DFT results

Tl5Bi3 in I4/mcm, +1.5% strain applied along the [100] axis | DFT-LDA | lattice constant c 13.84 Å | density 11.73 g/cm^3 | avg. NN distance rNN 3.231 Å | shortest Tl–X distance (X in the first shell) 3.165 Å | longest Tl–neighbour distance in the first coordination sphere 3.884 Å | mean lateral strain ε_lat -0.656 %
thortveitite-type Mg2As2O7 in C2/m | rVV10 | reciprocal of the direction-averaged inverse hole effective mass 1.345 m_e
TiTaO4 in Cmmm | MACE-MPA-0 (machine-learned potential) | ΔHf -3.02 eV/atom
LiRhGa2 in Fm-3m | r2SCAN meta-GGA | a-axis length 6.007 Å | density 7.639 g/cm^3 | avg. NN distance rNN 2.601 Å; vs lab value: a = 6 Å (single crystal, 295 K, single-crystal X-ray diffraction)
diiron trisulfide in R-3c, -1.5% strain applied along the [0001] axis | GGA-PBE | calculated energy band gap 0.00 eV
Ta2NbCo9 in P-3m1, -1.5% strain applied along the [11-20] axis | r2SCAN meta-GGA | average volume per atom 11.6 Å3/atom
MnSe in I-4m2, -2% biaxial strain in the (110) plane | HSE06 hybrid DFT | magnetic moment 0.00 μB/atom
BiSbSe2Te, sheet, biaxial in-plane strain ε = -1% | PBE0@PBE | valence band maximum below the vacuum level 6.18 eV
Zn7S4Se3 in R3m, (0001) in-plane biaxial strain of +0.75% | GGA-PBEsol | average volume per atom 20.8 Å3/atom
cubic tungstia | GGA-PBE | average volume per atom 14.1 Å3/atom; vs lab value: WO3 (P21/c): volume = 13.24 Å³/atom (diffraction)
Ni in Fm-3m | DFT-LDA | average volume per atom 10.1 Å3/atom; vs lab value: volume = 10.94 Å³/atom (diffraction)
AgAl5S8 in F-43m, at 3 GPa | HSE06 hybrid DFT | calculated energy band gap 2.38 eV
ordered GeS0.25Se0.25Te0.5 in Pm | GLLB-SC | reciprocal of the direction-averaged inverse hole effective mass 0.208 m_e
Sr3ZrTi2O9 in P-3m1, (11-20) in-plane biaxial strain of +1.5% | rigid-ion Morse (force field) | average volume per atom 13.0 Å3/atom
wurtzite magnesium monoxide | GGA-PBE | calculated lowest direct band-gap energy E_dir 3.503 eV; vs lab value: MgO (Fm-3m): band gap = 7.7 eV (direct, optical)
NiCu in P-6m2 | SCAN | average volume per atom 10.7 Å3/atom
Li5Cu2Ni5O12 in C2 | PBE+U | ΔHf -1.44 eV/atom
SnPtS4 in P2/m, (001) in-plane biaxial strain of -2.25% | DFT-LDA | lowest zone-centre optic mode frequency (negative when imaginary) 105.2 cm⁻¹
BaNi2V2O8 in R-3 | PW91 (remark: doubtful: it includes the strain energy of another functional's geometry) | ΔHf -2.19 eV/atom
Lu2ScAlO6 in P4/mmm | GGA-PBE | average electron effective mass 0.47 m_e
SnSi2Ge3 in C222, (001) in-plane biaxial strain of +1% | GGA-PBEsol | a-axis length 5.786 Å | cell parameter along the b axis 17.35 Å | lattice constant c 5.695 Å | density 4.564 g/cm^3 | avg. NN distance rNN 2.461 Å | shortest Ge–X distance (X in the first shell) 2.428 Å
VWO5 in Pmn21 | GGA-PBE | density 5.662 g/cm^3 | avg. NN distance rNN 1.797 Å | a-axis length 3.819 Å | cell parameter along the b axis 3.948 Å | lattice constant c 12.24 Å | mean distance between the V site and its first-shell neighbors 1.622 Å
Li2Pd in P6/mmm | GGA-PBEsol | DOS near EF (about ±0.2 eV) 0.239 states/eV per atom | mean Fermi speed 8.368 10⁵ m/s | directionally averaged bare plasma frequency 5.905 eV | in-plane Drude plasma frequency 4.484 eV | c-axis Drude plasma frequency 8.025 eV | direction-averaged ρλ 12.58 10⁻¹⁶ Ω m²
HfTi2CN2 in P3m1 | optB88-vdW (remark: doubtful: it includes the strain energy of another functional's geometry) | ΔHf -1.78 eV/atom
low-temperature Mn4Al11, (100) in-plane biaxial strain of +1.2% | DFT-LDA | maximum local spin moment 1.025 μB
HfNb3S8 in C2/m | PBE+D3(BJ) | DOS near EF (about ±0.4 eV) 0.460 states/eV per atom | total energy with respect to the P-3m1-ordered phase 0.522 meV per atom
KClF2 in R-3m | PET-MAD-S 1.6 (machine-learned potential) | ΔHf -1.80 eV/atom
Mg2NiRhO5 in Cc | PBE+U | average volume per atom 11.1 Å3/atom
Cs2LiSbI6 in Fm-3m, (001) in-plane biaxial strain of +1.5% | DFT-LDA | average volume per atom 39.7 Å3/atom
LaCrGe3 in P63/mmc | r2SCAN+rVV10 | DOS near EF (about ±0.2 eV) 0.391 states/eV per atom | spin polarization near EF 39.93 % | maximum local spin moment 2.453 μB; vs lab value: ordered moment = 1.4 μB (hexagonal perovskite, for Cr, 5 K, neutron powder diffraction)
K2Zn3P2I2 in Ima2 | GGA-PBE | calculated energy band gap 2.29 eV
Pb2SnSe4 in Ama2 | MACE-MPA-0 (machine-learned potential) | bulk modulus 23 GPa